At the r2SCAN level, LaOI [P4/nmm, no. 129] shows a shear modulus of elasticity of 17 GPa and a Young modulus of 41 GPa.
According to PBEsol, the (111) surface of Ti-Nb-Ru compound TiNbRu₂ [P4/mmm, no. 123] has a surface energy γ of 2.74 J m-2.
According to r2SCAN, Y₂BeO₄ (yttrium beryllium oxide) [Pnma, no. 62] has a density ρ of 4.58 g/cm^3, a ΔE vs. competing phases of 29 meV/atom and a cohesive energy of the solid of 6.93 eV per atom.
At the r2SCAN level, InBr (indium bromide) [Cmcm, no. 63] shows a cell volume per atom of 32.5 Å^3/atom. In the lab, InBr (Cmcm) shows a volume of 32.67 Å³/atom (diffraction).
At the rev-vdW-DF2 level, Be₂B₃C₂N₇ [Cm, no. 8] shows a density ρ of 2.28 g/cm^3 and a ΔE vs. competing phases of 22 meV/atom.
According to r2SCAN, paracostibite CoSbS (temperature: 300) has a lattice thermal conductivity κ_L in the c direction at 300 K from the phonon BTE with the r2SCAN functional of 12.69 W m-1 K-1. As measured, it has a thermal conductivity of 7.86 W/(m K) (polycrystal, 98% dense, 300 K, laser flash with DSC heat capacity).
According to Boltzmann equation in r2SCAN+rVV10, Sr₅Bi₂O₂ (strontium bismuth oxide) [P4/mmm, no. 123] has a relative coherence contribution to the lattice thermal conductivity at 300 K (dispersion-corrected r2SCAN) of 6.00 %, a κ_ph anisotropy ratio (max/min, 300 K, r2SCAN-BTE) of 1.20, a smallest principal value of the lattice thermal conductivity tensor at 300 K from the Boltzmann transport equation with r²SCAN of 2.18 W m-1 K-1, a mode-averaged phonon linewidth normalized by frequency at 300 K in r2SCAN with van der Waals corrections of 4.1 % and an isotropic average of the lattice thermal conductivity tensor at 300 K (Boltzmann transport, r2SCAN meta-GGA) of 2.47 W m-1 K-1.
At the Boltzmann equation in r2SCAN+rVV10, with Mg's mass set to 65.4 level, MgBe₃Se₄ (magnesium beryllium selenide) [P4̄3m, no. 215] (temperature: 300, mass of: Mg, mass: 65.4) shows a share of κ_lat due to interband phonon tunnelling at 300 K (r2SCAN, Boltzmann equation, mass substitution on one element) of 0.75 %, a relative weight of four-phonon processes in the scattering of heat-conducting phonons at 300 K after changing the mass of one atomic species (r2SCAN Boltzmann transport) of 5.6 %, a mean free path above which phonons carry half of the heat at 300 K (Boltzmann transport equation, r²SCAN, altered mass for one element) of 176.2 nm, a lattice thermal conductivity along the a axis at 300 K from the Boltzmann transport equation in r2SCAN with the atomic mass of one element changed of 20.28 W m-1 K-1, a r2SCAN lattice thermal conductivity κ_lat in the b direction at 300 K from the Boltzmann transport equation with one element's mass altered of 20.28 W m-1 K-1 and a κ_ph ∥ c (300 K, phonon BTE, DFT-r2SCAN, modified mass for one element) of 20.28 W m-1 K-1.
According to Boltzmann equation in r2SCAN+U, Mg₇NiO₈ (magnesium nickel oxide) [P4/mmm, no. 123] (remark: without scattering by spins) has a κ_L,max/κ_L,min at 300 K from the r²SCAN+U phonon BTE of 1.05, a smallest principal value of the lattice thermal conductivity tensor at 300 K from the Boltzmann transport equation with r²SCAN+U of 33.93 W m-1 K-1 and an average lattice thermal conductivity at 300 K (r2SCAN+U) of 34.98 W m-1 K-1.
According to r2SCAN+D4, the Sc-Hf compound ScHf [P4/nmm, no. 129] has a density ρ of 7.95 g/cm^3, a ΔE vs. competing phases of 87 meV/atom and a Fermi-level density of states of 1.04 per eV per atom.
According to TASK, Ti₂SnO₆ (titanium tin oxide) [P321, no. 150] has an excess of the minimum direct energy gap over E_g (DFT, TASK functional) of 0.13 eV.
At the r2SCAN level, the Cs-Au-In-Ga compound Cs₈AuIn₈Ga₃ [R3̄c, no. 167] shows a bulk modulus B of 12 GPa.
According to r2SCAN, the Li-Pd-Cu compound LiPd₂Cu₂ [I4/mmm, no. 139] has a r2SCAN square-wire resistivity ρ (w = 8 nm, T = 300 K) of 12.5 μΩ-cm.
According to r2SCAN, Ni4GaO8 [I-4m2] has a maximum local moment m_max of 0.67 μ_B, a J_s of 0.27 T, an absolute value of the spin polarization at E_F of 100 % and a ferromagnetic stabilization energy relative to the lowest competing magnetic order of 14 meV per magnetic atom.
According to r2SCAN, LaGaN₂ (lanthanum gallium nitride) [P2₁/c, no. 14] has a net spin moment of 0.00 Bohr magnetons per atom.
At the r2SCAN level, the Cs-Y-Bi compound Cs₃YBi₂ [Ibam, no. 72] shows a density ρ of 4.68 g/cm^3, a ΔE vs. competing phases of -27 meV/atom and a cohesive energy of the solid of 2.52 eV per atom.